compound	symmetry	case	functional	result
MgCuGe	P4/nmm	-	DFT-r2SCAN	net spin moment 0.00 μB/atom
GdLuSiO5	P21/c	-	r²SCAN+U, at the excited state's structure	depth of the Ce³⁺ 5d level below the conduction band minimum 0.76 eV
Pt2Zn	Pnma	(001) surface plane	DFT-r2SCAN	surface energy σ 1.74 J m⁻²
Li2HgSnTe4	I-4	-	DFT-r2SCAN	density 5.24 g/cm^3; decomposition energy (negative if stable) -12 meV atom⁻¹; crystal binding energy relative to isolated atoms 2.58 eV atom⁻¹
Fe2PtB2	Cmmm	-	DFT-r2SCAN	formation energy from the elements -0.23 eV atom⁻¹
AlVO4	I-43d	-	DFT-HSE06	calculated min. direct gap 5.27 eV
Ni3Pd13	Amm2	-	DFT-r2SCAN	largest local moment 1.24 μB; magnetisation μ0M 0.38 T; abs((N_↑ − N_↓)/(N_↑ + N_↓)) at EF 57 %
Ag4BeAl2Si3O12	P-42c	-	G₀W₀@r²SCAN, before the exciton	calculated G0W0 band gap without excitonic effects 4.93 eV
Sc2OSe2	C2/m	-	DFT-r2SCAN	net spin moment 0.00 μB/atom
Ca3MgTe4	R-3m	-	DD-RSH-CAM with spin-orbit coupling	calculated E_gap 2.44 eV
YAlGeTe	P-3m1	-	r²SCAN+rVV10	net spin moment 0.00 μB/atom
La4Ge3	I-43d	(411) surface plane	r²SCAN+rVV10	surface energy σ 1.23 J m⁻²
CaGdLuO4	Pnma	-	an estimate of Ce³⁺'s light (PBEsol ΔSCF and a learned potential's force constants)	estimated ΔE_Stokes(Ce³⁺) 0.29 eV; estimated bandwidth of each component of the Ce³⁺ emission doublet at 300 K 225 meV
ScZrW3C5	P3m1	Cu at infinite dilution	DFT-r2SCAN	E_sol(Cu) 2.81 eV; solution energy of Cu at the solubility limit 2.81 eV; ΔV_rel(Cu) 10.3 Å^3; heat of solution at saturation minus that from the element 0.00 eV
Ca2NiCuAs2	P-6m2	(0001) surface plane, no spin	r²SCAN+rVV10	surface energy σ 1.37 J m⁻²
Cs4Li3MgSbTe3	P4/nmm	-	HSE06+D3	formation energy from the elements -1.13 eV atom⁻¹